Computed values

With DFT (PBEsol), we obtain for cubic Ti-W-Tc compound TiWTc$_{2}$ in Fm$\bar{3}$m a phonon-limited resistivity along the most conductive direction at 300 K of 7.33 μΩ cm, a maximum-to-minimum directional resistivity ratio of 1.00 and a resistivity of a square wire of width 8 nm at 300 K of 27.3 μΩ cm.
Calculations on CaRh2Si2 in I4/mmm with DFT (PBEsol) yield a phonon-limited resistivity along the most conductive direction at 300 K of 7.84 μΩ cm, a maximum-to-minimum directional resistivity ratio of 1.71, a ρ$_{ph}$(77 K) from Ziman's resistivity formula of 1.13 μΩ cm, a phonon-limited (1/ρ)(dρ/dT) at T = 300 K of 0.40 % per K, an electron mean free time in the Drude model at 300 K of 21.9 fs and a Drude plasma frequency ω$_{p}$ from PBEsol of 4.54 eV.
Calculations on tetragonal Ba-Au-Tl compound BaAuTl$_{3}$ in I4mm with DFT (PBEsol) yield a phonon-limited resistivity along the most conductive direction at 300 K of 32.89 μΩ cm, a maximum-to-minimum directional resistivity ratio of 2.42, a ρ$_{ph}$(77 K) from Ziman's resistivity formula of 9.95 μΩ cm, a phonon-limited (1/ρ)(dρ/dT) at T = 300 K of 0.34 % per K, an electron mean free time in the Drude model at 300 K of 4.8 fs and a Drude plasma frequency ω$_{p}$ from PBEsol of 5.00 eV.
Calculations on hexagonal Na-Pt compound Na$_{2}$Pt in P6/mmm with DFT (PBEsol) yield a phonon-limited resistivity along the most conductive direction at 300 K of 4.37 μΩ cm, a maximum-to-minimum directional resistivity ratio of 3.69, a ρ$_{ph}$(77 K) from Ziman's resistivity formula of 1.89 μΩ cm, a phonon-limited (1/ρ)(dρ/dT) at T = 300 K of 0.34 % per K, an electron mean free time in the Drude model at 300 K of 21.7 fs and a Drude plasma frequency ω$_{p}$ from PBEsol of 5.15 eV.
Calculations on hexagonal zirconium gallium nitride Zr$_{2}$GaN in P6$_{3}$/mmc with r2SCAN meta-GGA yield a phonon-limited resistivity along the most conductive direction at 300 K of 27.52 μΩ cm.
With DFT (PBEsol), we obtain for cubic lithium nickel zinc silicide LiNiZnSi in F$\bar{4}$3m a phonon-limited resistivity along the most conductive direction at 300 K of 7.85 μΩ cm, a maximum-to-minimum directional resistivity ratio of 1.00, a ρ$_{ph}$(77 K) from Ziman's resistivity formula of 1.11 μΩ cm, a phonon-limited (1/ρ)(dρ/dT) at T = 300 K of 0.38 % per K, an electron mean free time in the Drude model at 300 K of 13.2 fs and a Drude plasma frequency ω$_{p}$ from PBEsol of 6.88 eV.
With r2SCAN meta-GGA, we obtain for orthorhombic Y-Ga-Sn compound Y$_{2}$GaSn$_{3}$ in Amm2 a phonon-limited resistivity along the most conductive direction at 300 K of 20.68 μΩ cm, a maximum-to-minimum directional resistivity ratio of 2.15, an electrical resistivity due to phonon scattering at 77 K, calculated with Ziman's formula and the r2SCAN functional of 5.35 μΩ cm, a phonon-limited (1/ρ)(dρ/dT) at T = 300 K from r2SCAN of 0.346 % per K, an electron transport lifetime τ$_{tr}$ at 300 K (Drude model, r2SCAN) of 6.3 fs and an unscreened plasma frequency ω$_{p}$ from the r²SCAN functional of 5.41 eV.
With DFT (PBEsol), we obtain for hexagonal La$_{2}$Pd$_{2}$GeAs in P$\bar{6}$m2 a phonon-limited resistivity along the most conductive direction at 300 K of 65.98 μΩ cm, a maximum-to-minimum directional resistivity ratio of 3.84 and a resistivity of a square wire of width 8 nm at 300 K of 85.5 μΩ cm.
Calculations on Th2AsS in P4/mmm with r2SCAN meta-GGA yield a phonon-limited resistivity along the most conductive direction at 300 K of 17.34 μΩ cm, a maximum-to-minimum directional resistivity ratio of 1.03, an electrical resistivity due to phonon scattering at 77 K, calculated with Ziman's formula and the r2SCAN functional of 3.53 μΩ cm, a phonon-limited (1/ρ)(dρ/dT) at T = 300 K from r2SCAN of 0.348 % per K, an electron transport lifetime τ$_{tr}$ at 300 K (Drude model, r2SCAN) of 9.9 fs and an unscreened plasma frequency ω$_{p}$ from the r²SCAN functional of 5.31 eV.
With DFT (PBEsol), we obtain for hexagonal tantalum phosphide TaP in P$\bar{6}$m2 a phonon-limited resistivity along the most conductive direction at 300 K of 11.28 μΩ cm, a maximum-to-minimum directional resistivity ratio of 2.19, a ρ$_{ph}$(77 K) from Ziman's resistivity formula of 1.99 μΩ cm, a phonon-limited (1/ρ)(dρ/dT) at T = 300 K of 0.407 % per K, an electron mean free time in the Drude model at 300 K of 60.7 fs and a Drude plasma frequency ω$_{p}$ from PBEsol of 2.13 eV.
With r2SCAN meta-GGA, we obtain for YAuSn in P63mc a phonon-limited resistivity along the most conductive direction at 300 K of 38.26 μΩ cm, a maximum-to-minimum directional resistivity ratio of 3.23, an electrical resistivity due to phonon scattering at 77 K, calculated with Ziman's formula and the r2SCAN functional of 9.95 μΩ cm, a phonon-limited (1/ρ)(dρ/dT) at T = 300 K from r2SCAN of 0.347 % per K, an electron transport lifetime τ$_{tr}$ at 300 K (Drude model, r2SCAN) of 41.4 fs and an unscreened plasma frequency ω$_{p}$ from the r²SCAN functional of 1.54 eV.
Calculations on PtTe2 in P-3m1 with DFT (PBEsol) yield a phonon-limited resistivity along the most conductive direction at 300 K of 17.31 μΩ cm, a maximum-to-minimum directional resistivity ratio of 1.21, a ρ$_{ph}$(77 K) from Ziman's resistivity formula of 3.45 μΩ cm, a phonon-limited (1/ρ)(dρ/dT) at T = 300 K of 0.35 % per K, an electron mean free time in the Drude model at 300 K of 11.8 fs and a Drude plasma frequency ω$_{p}$ from PBEsol of 4.75 eV. Experimentally, it has a plasma energy of 3.43 eV (in the basal plane, at 10 K, from infrared reflectivity, on a single crystal).
With DFT (PBEsol), we obtain for V2TcRu in Fm-3m a phonon-limited resistivity along the most conductive direction at 300 K of 34.59 μΩ cm, a maximum-to-minimum directional resistivity ratio of 1.00, a ρ$_{ph}$(77 K) from Ziman's resistivity formula of 4.09 μΩ cm, a phonon-limited (1/ρ)(dρ/dT) at T = 300 K of 0.38 % per K, an electron mean free time in the Drude model at 300 K of 4.6 fs and a Drude plasma frequency ω$_{p}$ from PBEsol of 5.56 eV.
With DFT (PBEsol), we obtain for hexagonal Th-Au compound ThAu$_{2}$ in P6/mmm a phonon-limited resistivity along the most conductive direction at 300 K of 15.81 μΩ cm, a maximum-to-minimum directional resistivity ratio of 1.28, a ρ$_{ph}$(77 K) from Ziman's resistivity formula of 4.06 μΩ cm, a phonon-limited (1/ρ)(dρ/dT) at T = 300 K of 0.34 % per K, an electron mean free time in the Drude model at 300 K of 12.2 fs and a Drude plasma frequency ω$_{p}$ from PBEsol of 4.67 eV.
Calculations on rhombohedral Na-Li-Pd compound NaLi$_{2}$Pd$_{3}$ in R3m with DFT (PBEsol) yield a phonon-limited resistivity along the most conductive direction at 300 K of 4.92 μΩ cm, a maximum-to-minimum directional resistivity ratio of 5.74, a ρ$_{ph}$(77 K) from Ziman's resistivity formula of 1.29 μΩ cm, a phonon-limited (1/ρ)(dρ/dT) at T = 300 K of 0.35 % per K, an electron mean free time in the Drude model at 300 K of 29.0 fs and a Drude plasma frequency ω$_{p}$ from PBEsol of 4.99 eV.
Calculations on L10 PdHg with r2SCAN meta-GGA yield a phonon-limited resistivity along the most conductive direction at 300 K of 2.98 μΩ cm.